When the rock-salt muriate of potash(110) surface (20.3 Å film) is calculated with r²SCAN, the valence band maximum below the vacuum level is 6.1 eV. In experiments on KCl (Fm-3m), the ionisation energy is 8.6 eV (slow-electron absorption).
We ran PBEsol on the (100) surface of Ba4Sr (I4/m) (5.4 Å film) and found that its work function Φ is 2.4 eV.
When a 2D form of SbNbSe4 (P2/m) (3 layers) is calculated with PBE+D3(BJ), the average DOS within approximately ±0.2 eV of the Fermi level is 0.193 states/eV per atom.
When a 2D form of ordered In0.5Ga0.5S (P3m1) (2 layers) is calculated with PBE+D3(BJ), the computed min. direct gap is 1.520 eV.
When the LiTiO2(100) surface (I41/amd) (4.1 Å film) is calculated with r²SCAN, the surface energy σ is 1.1 J m-2.
When the KNaSe(110) surface (F-43m) (12.9 Å film) is calculated with PBE+D3(BJ), the electron affinity is 1.7 eV.
We ran WC on a (110) slab of PtFe (about 8 Å thick, with Mn for the outermost Fe) and found that its average DOS within approximately ±0.2 eV of the Fermi level is 0.824 states/eV per atom, its spin polarisation of the electronic states near the Fermi level is -30.68 % and its max. atomic spin moment ms is 4.091 μ_B.
When La5Sn3I (P63/mcm) is calculated with PBEsol, the volume per atom is 31 Å³/atom. As measured, La5Sn3I (P63/mcm) has a volume of 31.45 Å³/atom (diffraction).
When the alpha-NbPd3(100) surface (7.9 Å film) is calculated with PBEsol, the work function Φ is 4.6 eV.
When ZnHfO3 (R3c) is calculated with MACE-MPA-0+D3(BJ) (machine-learned potential), the bulk elastic modulus is 127 GPa.
When a Te_Se center in Mg3S2Se (P-3m1) (1 in 4) is calculated with r²SCAN (remark: doubtful: it includes the strain energy of another functional's geometry), the ΔE_sub is 1.5 eV.
When α-MoSi2 (I4/mmm) is calculated with PBE, the cell parameter a is 3.217 Å and the lattice parameter c is 7.874 Å. As measured, it has a = 3.2, c = 7.88 Å (tetragonal).